Simulation summary

CaYPS [P4/mmm, no. 123] was studied in TPSS, where its average volume per atom equals 23 A^3/atom.
Within DFT-PBE, α-quartz BeF₂ is found to have an average volume per atom of 12 A^3/atom. In the lab, it shows a volume of 11.21 Å³/atom (100 K, diffraction).
ZrSi₃O₈ [P-4m2, no. 115] (at 12 GPa) was studied in MACE-MPA-0 (machine-learned potential), where its average volume per atom equals 10 A^3/atom.
Within SCC-DFTB (tight binding), diamond cubic Si is found to have an average volume per atom of 20 A^3/atom. As measured, Si (Fd-3m) has a volume of 20.02 Å³/atom (298 K, diffraction).
Within CHGNet 0.3.0 (machine-learned potential), wurtzite AlSb [P63mc] (+1.6% biaxial strain in the (0001) plane) is found to have an average volume per atom of 30 A^3/atom. In experiments on unstrained AlSb (F-43m), the volume is 28.86 Å³/atom (diffraction).
B2 NiAl was studied in DFT-PBEsol, where its average volume per atom equals 12 A^3/atom. As measured, NiAl (Pm-3m) has a volume of 11.96 Å³/atom (diffraction).
tetragonal PdO [P42/mmc] was studied in DFT-PBE, where its average volume per atom equals 13 A^3/atom. As measured, it has a volume of 12.23 Å³/atom (diffraction).
GaAlNP [P3m1] (+1% biaxial strain in the (0001) plane) was studied in PET-OMAD-S+D3(BJ) (machine-learned potential), where its average volume per atom equals 15 A^3/atom.
Within SevenNet-0 (machine-learned potential), Pt₁₀GaAlP₂ [Pmmm, no. 47] (+3% uniaxial strain along [100]) is found to have an average volume per atom of 15 A^3/atom.
Fe₄C [P-43m, no. 215] was studied in PET-OMat-S (machine-learned potential), where its average volume per atom equals 11 A^3/atom.
Within DFT-PBEsol, Ag₆NAs [P-6m2, no. 187] is found to have an average volume per atom of 16 A^3/atom.
Ni₅Ge₃ [C2/c, no. 15] (+1% uniaxial strain along [001]) was studied in PET-OMAD-S (machine-learned potential), where its average volume per atom equals 12 A^3/atom.
Within GFN1-xTB (tight binding), In5AlN6 [P-4m2] is found to have an average volume per atom of 16 A^3/atom.
LuSiGeNbO₈ [I-4m2, no. 119] (at 8 GPa) was studied in DFT-PBE, where its average volume per atom equals 11 A^3/atom.
Within DFT-PBEsol, LaScHf₂O₇ [Immm, no. 71] (C2 order with 67% unlike pairs) (remark: doubtful: the cells may differ in a second way, such as a distortion that only some of them made, so their differences needn't come from the stated change) is found to have an average volume per atom of 12 A^3/atom.
Within DFT-PBEsol, VCoSi [Pnma, no. 62] (+3% biaxial strain in the (001) plane) is found to have an average volume per atom of 12 A^3/atom. Experimentally, unstrained VCoSi (Pnma) has a volume of 12.23 Å³/atom (293 K, diffraction).
Mo₃Fe₃AlGe [Pm, no. 6] (+1.6% biaxial strain in the (010) plane) was studied in DFT-PBE, where its average volume per atom equals 14 A^3/atom.
Within DFT-r2SCAN, BaAg₂Se₂ [P-3m1, no. 164] is found to have an average volume per atom of 27 A^3/atom.
natroxalate (NaCO₂) (-1% uniaxial strain along [010]) was studied in PET-OMAD-S (machine-learned potential), where its average volume per atom equals 12 A^3/atom. Measurements on unstrained NaCO2 (P21/c) find a volume of 11.92 Å³/atom (295 K, diffraction).
Within DFT-PBEsol, Gd₂SiMoO₈ [I-4, no. 82] (-0.75% biaxial strain in the (001) plane) is found to have an average volume per atom of 12 A^3/atom.
TaWS₂Se₂ [P3m1, no. 156] was studied in PBE+D3(BJ), where its average volume per atom equals 19 A^3/atom.
Within SevenNet-l3i5 (machine-learned potential), CuNbO3 [R-3c] (-2% uniaxial strain along [11-20]) is found to have an average volume per atom of 11 A^3/atom. In experiments on unstrained CuNbO3 (C2/m), the volume is 13.54 Å³/atom (diffraction).
Al3PAs2 [P3m1] (+1% biaxial strain in the (0001) plane) was studied in PBE+D3(BJ), where its average volume per atom equals 22 A^3/atom.
CuMnSb [I-4m2, no. 119] was studied in PET-OMat-S (machine-learned potential), where its average volume per atom equals 19 A^3/atom.
cubic perovskite CaFeO₃ [Pm-3m, no. 221] was studied in PET-OMat-S (machine-learned potential), where its average volume per atom equals 11 A^3/atom.
2H beta-GaSe (-0.8% biaxial strain in the (0001) plane) was studied in PBE+D3(BJ), where its average volume per atom equals 24 A^3/atom. As measured, unstrained GaSe (P63/mmc) has a volume of 24.24 Å³/atom (diffraction).
HfZrTi₂NbN₅ [Imm2, no. 44] (+2% uniaxial strain along [010]) was studied in DFT-r2SCAN, where its average volume per atom equals 11 A^3/atom.
Within DFT-PBE, CdZn₂Se₃ [Cm, no. 8] (Imm2 order) is found to have an average volume per atom of 26 A^3/atom.
Mg₄CdO₅ [Immm, no. 71] was studied in DFT (LDA), where its average volume per atom equals 10 A^3/atom.
GeBi₂S₂Te₂ [Imm2, no. 44] was studied in PET-OMat-S (machine-learned potential), where its average volume per atom equals 31 A^3/atom.
LaFeS₃ [R3m, no. 160] was studied in MACE-MPA-0 (machine-learned potential), where its average volume per atom equals 20 A^3/atom.
Sn₂Pb₂CGe₃ [R3m, no. 160] was studied in DFT (LDA), where its average volume per atom equals 25 A^3/atom.